Calculated properties

| crystal | symmetry | case | measured | theory | remark | computed electronic band gap [eV] |
|---|---|---|---|---|---|---|
| cyclohexasulfur (S) | - | - | S (Fddd): band gap = 2.5 eV | B3LYP | it relaxed far from the starting structure | 4.37 |
| In₂S₅Zn₂ | No. 160 | geometry from r2SCAN plus rVV10 nonlocal correlation | band gap = 2.5 eV (IIIa, 300 K, direct, E perpendicular to c, reflection) | B3LYP | - | 1.11 |
| Ag2WO4 | Pnn2 | - | optical gap = 3.22 eV (at an unstated temperature, on a commercial sample) | HSE06+D3 | - | 3.29 |
| BaS₅Sn₂ | No. 56 | geometry from r2SCAN plus rVV10 nonlocal correlation | BaS5Sn2 (orthorhombic): band gap = 2.35 eV (single crystal, approximate value) | PBE0 | - | 3.18 |
| CeClO₄W | No. 7 | - | - | revPBE | - | 0.23 |
| kesterite-type Cu₂S₄SnZn | - | using the r²SCAN-relaxed structure | - | r²SCANh | - | 1.13 |
| demicheleite-(Br) (BiBrS) | - | geometry from r2SCAN plus rVV10 nonlocal correlation | optical gap = 1.96 eV (optical absorption) | CAM-B3LYP | - | 5.24 |
| BaO₁₁Ti₅ | No. 14 | - | - | PBE0 | - | 5.13 |
| BaPd(IO3)4 | P1 | on the r2SCAN structure | band gap = 1.97 eV (UV-vis diffuse reflectance) | r²SCAN with spin-orbit coupling | - | 2.28 |
| orthorhombic PdS₂ | - | using the r²SCAN-relaxed structure | band gap = 0.7 eV | an optimally tuned hybrid with spin-orbit coupling | - | 1.12 |
| alpha-O₃Rh₂ | - | using the r²SCAN-relaxed structure | band gap = 1.4 eV (I) | G₀W₀@r²SCAN | - | 1.62 |
| Ba2V4Te3O18 | C2/c | on the r2SCAN structure | - | LC-ωPBE | - | 9.44 |
| AlH3 | R-3c | - | optical gap = 3.72 eV (powder, UV-vis diffuse reflectance absorption edge) | RPBE | - | 1.51 |
| chalcopyrite MgSiP2 | I-42d | on the r2SCAN structure | band gap = 2.34 eV (chalcopyrite, UV-vis-NIR transmittance) | G₀W₀@PBE | - | 2.17 |
| Al₄B₁₄Ba₆O₃₃ | No. 2 | - | - | HSE | - | 6.25 |
| TlCl | Pm-3m | - | band gap = 3.22 eV (indirect) | LAK | - | 2.86 |
| Cs2AgF4 | Cmce | - | Cs2AgF4 (phase not stated): optical gap = 2.2 eV (charge-transfer absorption, optical absorption) | HSEsol | - | 2.50 |
| lawrencite (Cl₂Fe) | - | cell and atomic positions from r²SCAN+U+rVV10 | - | G₀W₀@r²SCAN | by VASP | 2.10 |
| As₂GeMn | No. 122 | using the r²SCAN-relaxed structure | - | HSE | - | 1.65 |
| GdH₂NO₅ | No. 4 | - | - | HSEsol | - | 5.73 |
| AlCl3 | C2/m | - | - | vdW-DF-cx | - | 5.20 |
| marcasite-type RuSb₂ | No. 58 | - | band gap = 0.3 eV (powder, 300 K, thermal activation of conductivity) | HSE06+D3 | - | 0.48 |
| B₆Na₃O₁₃V | No. 19 | - | - | revPBE | it relaxed far from the starting structure | 3.52 |
| Ba₂BiInS₅ | No. 36 | - | optical gap = 1.55 eV (powder, 298 K, diffuse reflectance) | r²SCANh | - | 2.39 |
| Cl₄Se | No. 15 | - | - | vdW-DF3-opt2 | - | 2.71 |
| magnesite (CMgO₃) | - | - | - | r²SCAN+D4 | - | 5.83 |
| ilmenite FeO₃Ti | - | at the r2SCAN+U geometry | - | HSE | - | 2.50 |
| inyoite (CaB₃O₃(OH)₅·4H₂O) | - | - | - | optB86b-vdW | it relaxed far from the starting structure | 5.20 |
| CdCsTe₃Tm | No. 63 | - | band gap = 2.01 eV (orthorhombic) | MS2 | 4f levels left out | 1.65 |
| K2CuGa3Se6 | C2/c | - | - | RPBE | - | 1.00 |
| Eu3Sb4S9 | Pnma | - | - | r²SCANh | - | 0.26 |
| wurtzite-stannite CdGeLi₂S₄ | - | using the r²SCAN-relaxed structure | band gap = 3.1 eV (powder, diffuse reflectance) | G₀W₀@PBE | - | 3.80 |